First-principles data

scheelite-type ZrSiO₄, biaxially strained by +1.5% in the (110) plane, cell otherwise fixed | GGA-PBEsol | computed band gap E_g: 4.1 eV; vs measured: unstrained ZrSiO4 (body-centred tetragonal, I41/amd): band gap = 6.5 eV (approximate experimental value)
SbS₂ [C2/m, monoclinic], under biaxial strain of +1.5% in the (001) plane | rev-vdW-DF2 | electron effective mass: 0.46 m_e
TlBiS₂ [R3m, rhombohedral] | r²SCAN | compression modulus: 39 GPa; vs measured: TlBiS2 (R-3m): bulk modulus = 37.6 GPa
B₂Al₅P₇ [R3m, rhombohedral], P = 6 GPa | GGA-PBEsol | average volume per atom: 17 Å3/atom
Na₂AlBO₄ [I4̄, tetragonal] | GGA-PBEsol | elastic stiffness coefficient c33: 113.2 GPa | elastic stiffness coefficient c44: 82.89 GPa | ν (Hill average): 0.272 | longitudinal sound speed in the polycrystalline material: 7.839 km s⁻¹ | shear sound speed (polycrystalline): 4.389 km s⁻¹ | Debye temperature derived from elastic moduli: 666.6 K
KSc₂NbO₆ [C2/m, monoclinic] | r²SCAN50 | computed band gap E_g: 8.3 eV
Ti₇Mn₂ [C2/m, monoclinic] | SevenNet-l3i5 (machine-learned potential) | lowest zone-center optical phonon frequency (negative if imaginary): 52.89 1/cm
MgZn3Te4 [P-4m2] | PET-OMat-S (machine-learned potential) | elastic stiffness coefficient c44: 23.45 GPa | ν (Hill average): 0.309 | longitudinal sound speed in the polycrystalline material: 3.579 km s⁻¹ | shear sound speed (polycrystalline): 1.882 km s⁻¹ | Debye temperature derived from elastic moduli: 199.9 K